Simulation summary

crystal & symmetry & case & theory & remark & result & lab value \\
\hline
CuIn & R-3m & on the lattice of AuIn & DFT (PBEsol) & - & electronic density of states near the Fermi level (within about 0.2 eV) 0.428 states/eV per atom; ⟨vF⟩ 11.55 10⁵ m/s & - \\
MnFe2Al & I4/mmm & - & DFT (PBEsol) & - & volume 11.0 Å³ per atom & - \\
anhydrite II (CaSO₄) & - & - & HSE06@PBE & - & calculated direct band gap 8.621 eV & - \\
FeSe & Fm3̄m, No. 225 & - & PET-OMat-S (machine-learned potential) & not the ground state & volume 17.3 Å³ per atom & FeSe (P4/nmm): volume 19.68 Å³/atom (293 K, diffraction) \\
Ga₄AlN₅ & I4̄m2, No. 119 & (100) in-plane biaxial strain of +0.75% & DFT (PBE) & - & volume 11.7 Å³ per atom & - \\
FeCoNi₂ & Pmma, No. 51 & - & PET-OMat-S (machine-learned potential) & without LO-TO splitting & highest Γ-point phonon frequency 278 cm^-1 & - \\
PdIrGe & P6₃/mmc, No. 194 & - & PET-MAD-S 1.6 (machine-learned potential) & - & volume 14.5 Å³ per atom & - \\
double perovskite BaLaMn₂O₆ & - & in the ferromagnetic phase & revTPSS & - & magnetic moment per atom 0.70 Bohr magnetons per atom & BaLaMn2O6 (A-site ordered perovskite, tetragonal, P4/mmm): saturation moment per atom 0.6 μB (in 5 T field, magnetization) \\
C & Fd-3m & -3% uniaxial strain along [001] & vdW-DF-cx & without LO-TO splitting & highest Γ-point phonon frequency 1350 cm^-1 & unstrained C (diamond, Fd-3m): highest zone-centre phonon 1332.3 cm⁻¹ (Raman) \\
hexagonal GaTe & P63/mmc & - & PBE+D3(BJ) & - & electronic density of states near the Fermi level (within about 0.2 eV) 0.018 states/eV per atom; Voigt–Reuss–Hill shear modulus 17.43 GPa; modulus of elasticity (Hill average) 43.10 GPa; elastic stiffness coefficient c11 72.96 GPa; elastic stiffness coefficient c12 19.78 GPa; elastic stiffness coefficient c13 10.21 GPa & - \\
Mo₂S₃Se & - & 2D form, uniaxial strain of -1.5% parallel to the shortest primitive vector & DFT (PBEsol) & doubtful & ionisation energy 5.56 eV & - \\
YZrPt₄ & F4̄3m, No. 216 & at 10 GPa & optB86b-vdW & - & electronic density of states near the Fermi level (within about 0.2 eV) 0.599 states/eV per atom & - \\
GaB₆P₇ & R3m, No. 160 & - & MACE-MPA-0 (machine-learned potential) & - & minimum optical phonon frequency ω_min at the Γ point (imaginary modes negative) 65.81 cm^-1 & - \\
Co₃Pd & P3̄m1, No. 164 & uniaxial strain ε = -1.5% along [0001] & PET-OMat-S (machine-learned potential) & - & E_strained − E_unstrained 2.172 meV atom⁻¹; uniaxial stress σ (positive in tension) -3.857 GPa & - \\
ZrGeSi₂O₈ & C2/m, No. 12 & - & rigid-ion Morse (force field) & - & minimum optical phonon frequency ω_min at the Γ point (imaginary modes negative) -229.9 cm^-1 & - \\
InAl₂NAs₂ & Imm2, No. 44 & - & DFT (PBE) & - & density 4.550 g/cm3; mean nearest-neighbour (NN) spacing 2.278 Å; unit-cell parameter a 3.775 Å; b lattice parameter 3.966 Å; unit-cell parameter c 16.22 Å; avg. NN distance at the N site (4 neighbors) 2.170 Å & - \\